Calculated properties

At the r2SCAN+D4 level, CaO (burnt lime) (space group P63/mmc, hexagonal) (+1.5% equibiaxial strain in (0001)) (remark: without LO-TO splitting) shows an ω_max(Γ) of 528 cm^-1. Measurements on unstrained CaO (Fm-3m) find a highest zone-centre phonon of 295 cm⁻¹ (infrared dielectric response).
According to GGA-PBEsol, Ni2PdPtSi2 (space group P4mm, tetragonal) (remark: without LO-TO splitting) has an ω_max(Γ) of 446 cm^-1.